Computed values

As measured, Mn3Sn (P63/mmc) has an ordered moment of 3 μB (for Mn, by neutron diffraction). When Mn3Sn [P63/mmc] is calculated with HSE06, the electronic density of states near the Fermi level (within about 0.2 eV) is 0.408 states/eV per atom, the spin polarization ratio near the Fermi energy is -29.14 % and the largest single-site spin moment (m_max) is 3.581 Bohr magnetons.